| Formula | Symmetry | System | Functional | Cell volume per atom [Å³ per atom] | expt. |
|---|---|---|---|---|---|
| trigonal calcium metaniobate (CaNb2O6) | P-31m | - | DFT-r2SCAN | 13.3 | CaNb2O6 (Pbcn): volume = 12.41 Å³/atom (diffraction) |
| triclinic Cs5F29OOsTa4 | P1 | - | r2SCAN+rVV10 | 17.1 | - |
| triclinic FN2Nb2O | P-1 | - | DFT-r2SCAN | 11.1 | - |
| tetragonal GaGe3Hf4Te4 | P-42m | - | DFT-r2SCAN | 23.6 | - |
| rhombohedral Ga4Ge | R-3m | spin polarization neglected | r2SCAN+rVV10 | 17.9 | - |
| orthorhombic Cs2Hg3Sb | Fmmm | - | DFT-r2SCAN | 40.7 | - |
| triclinic Al3F12MgNO | P1 | - | r2SCAN+rVV10 | 11.4 | - |
| hexagonal MoSeTe | P6_3mc | - | optB86b-vdW | 22.8 | - |
| TaV5C3 | C2/m | - | DFT-r2SCAN | 11.6 | - |
| rhombohedral Co3Cu13Mg6O26RhSb3 | R3 | - | r2SCAN+U | 11.3 | - |
| rhombohedral Ca2La2Se3Te | R-3m | - | r2SCAN+rVV10 | 28.4 | - |
| orthorhombic Cs5ORb | Immm | - | r2SCAN+rVV10 | 74.3 | - |